First-principles data

Formula, Space group, Case, Theory, Remark, Calculated VBM–CBM gap [eV], lab value
NbS2 (niobium disulfide), -, "2D form, +1% in-plane uniaxial strain perpendicular to the shortest lattice vector", MS2, -, 0.0, -
Sr2ScBiO6, "Fm-3m, cubic", -, PBEsol, -, 2.1, -
GdCu2, "Imma, orthorhombic", "(001) biaxial strain, ε = -1.5%", HSE06, -, 0.0, -
Mn5CoZn4, "P4/mmm, tetragonal", -, PBEsol, -, 0.0, -
RhTi4Al5, "P4/mmm, tetragonal", -, BEEF-vdW, -, 0.0, -
Ir8Ni3, "C2/m, monoclinic", +1.5% axial strain in the [001] direction, MS-B86bl, -, 0.0, -
Zr4PSe5, C2/m, +1.6% biaxial strain in the (001) plane, HSE06, -, 0.0, -
Sr2FeCuP2, "P-6m2, hexagonal", -, HSE06, not the ground state, 0.0, -
CuBi3O6, P2/m, -, B3LYP, -, 1.9, -
BaSrZrTaO6, "P4/nmm, tetragonal", sheared by +1.5% between the [001] and [110] axes, r2SCAN+SOC, -, 0.0, -
ZnSiO3 (zinc metasilicate), "R-3c, rhombohedral", -, r2SCAN, -, 4.5, -
La4Ti3O12, "R-3, rhombohedral", sheared by +1.8% between the [11-20] and [1-100] axes, HSE06, -, 4.5, "unstrained La4Ti3O12 (R-3): band gap = 3.95 eV (powder, diffuse reflectance onset)"
Ba2Sc2O5, "P4/mmm, tetragonal", at 9 gigapascals, LDA, -, 1.5, -
C7H6N4Te3, P-1, -, HSE06+D3, -, 1.8, -
Ti2NbVO8, Pmmm, -, LDA, -, 0.0, -
B20 manganese monosilicide, "P213, cubic", +0.5% axial strain in the [001] direction, PBEsol, -, 0.0, "unstrained MnSi (P213): band gap = 0 eV (a metal, no gap)"
MnSe (manganese selenide), "P63/mmc, hexagonal", lattice fixed to that of MnTe, PBEsol, -, 0.5, "unstrained MnSe (NaCl type, Fm-3m): band gap = 2.5 eV"
AgInSn, C2/m, -2% uniaxial strain along [001], HSE06, doubtful: it relaxed to a cell whose proportions differ from the given one's by over 8%, 0.0, -
ordered SnSe0.5Te0.5, -, 2D form, GW (G0W0 from r2SCAN), -, 1.1, -
chalcostibite copper antimony disulfide, -, -, LAK, -, 1.3, band gap = 1.5 eV (approximate)
TlBiS2, R3m, -, HSE06, -, 1.2, TlBiS2 (R-3m): band gap = 0.4 eV
ordered Hf0.5Ti0.5O2, "Cmmm, orthorhombic", lattice fixed to that of HfGeO4, DD-RSH-CAM, -, 4.9, "Hf0.5Ti0.5O2 (orthorhombic, Pbcn): optical gap = 3.42 eV (film, annealed, indirect allowed transition, XPS Hf:Ti 0.38:0.62, optical absorption)"
Li2HgGeS2Se2, "Fmm2, orthorhombic", lattice fixed to that of Li2HgSiS2Se2, GW (G0W0 from r2SCAN), -, 2.6, -
Sc2O3 (scandia), "R-3c, rhombohedral", -, HSE06, -, 6.0, Sc2O3 (Ia-3): band gap = 6.0 eV (approximate)